[r2SCAN+D3(BJ)] rhombohedral O9 Se4 (R3̄, No. 148), (0001)-plane biaxial strain: -2%: calculated minimum direct energy gap = 2.285 eV
[r2SCAN] cristobalite-type PNO (I2₁2₁2₁, No. 24), (010)-plane biaxial strain: +2%: calculated minimum direct energy gap = 6.061 eV
[DD-RSH-CAM] tetragonal Hf2 O8 Ta1 Y1 (I4̄m2, No. 119): calculated minimum direct energy gap = 5.865 eV
[v2-sregTM] BN (F-43m), -1.2% uniaxial strain along [001]: calculated minimum direct energy gap = 9.081 eV; vs expt.: BN (hexagonal (h-BN), P63/mmc): smallest direct gap 6.4 eV (film, 300 K, photocurrent spectroscopy)
[r2SCAN+D3(BJ)-ATM] rhombohedral Be1 Cd1 S4 Zn2 (R3m, No. 160): calculated minimum direct energy gap = 2.257 eV
[MS-B86bl] Rb2SrMgBi2 (P-4m2): calculated minimum direct energy gap = 0.654 eV
[RS-DDH] Ga2AlPSb2 (Imm2): calculated minimum direct energy gap = 0.745 eV
[r2SCAN+rVV10] cubic Mg6 O8 Ti1 (Fm3̄m, No. 225): calculated minimum direct energy gap = 4.138 eV
[HSE06] monoclinic Cd1 Ge1 K2 S4 (C2, No. 5), fixed K₂CdSnS₄ cell: calculated minimum direct energy gap = 3.256 eV
[HSE06] hexagonal Ag1 Au1 Li6 O2 (P6̄m2, No. 187): calculated minimum direct energy gap = 1.140 eV
[HSE06] rhombohedral BiAlO₃, (112̄0)-plane biaxial strain: +1.6%: calculated minimum direct energy gap = 4.173 eV
[HSE06] BeAg2SiTe4 (I-4): calculated minimum direct energy gap = 1.834 eV
[PBEsol+D3(BJ)] Sr2C3 (Pnnm): calculated minimum direct energy gap = 1.636 eV
[HSE06+D3] AuPS2 (Cm), +2.4% uniaxial strain along [001]: calculated minimum direct energy gap = 1.224 eV, energy relative to the unstrained structure = 2.026 meV/atom, uniaxial tensile stress (negative in compression) = 1.284 GPa
[PBEsol+U] monoclinic Bi1 I3 Zn3 (Pm, No. 6): calculated minimum direct energy gap = 0.332 eV
[HSE06] tetragonal O4 Si1 W1 (I4₁md, No. 109): calculated minimum direct energy gap = 1.910 eV
[r2SCANh] rhombohedral Cl1 F2 Rb1 (R3̄m, No. 166), fixed CsClF₂ cell: calculated minimum direct energy gap = 5.086 eV
[HSE06+D3(BJ)] monoclinic Bi2 O4 Sr1 (C2/m, No. 12): calculated minimum direct energy gap = 3.819 eV
[HSE06] monoclinic Hf1 S4 Ti1 (C2/c, No. 15): calculated minimum direct energy gap = 1.374 eV
[HSE06] orthorhombic Cl4 Cs1 K1 Pd1 (Pmmm, No. 47), (001)-plane biaxial strain: +1.5%: calculated minimum direct energy gap = 3.264 eV
[HISS+SOC] CdHg2Zn2Se5 (R3m): calculated minimum direct energy gap = 1.038 eV, hole conductivity effective mass (directional harmonic mean) = 0.205 m₀
[HSE06+D3] monoclinic As1 Cl1 S1 (P2₁/m, No. 11): calculated minimum direct energy gap = 1.937 eV
[HSE06] rhombohedral B1 Ga2 In2 N5 (R3m, No. 160): calculated minimum direct energy gap = 1.490 eV
[r2SCAN0] triclinic Cl1 H2 Se1 (P1, No. 1), at 4 GPa: calculated minimum direct energy gap = 4.368 eV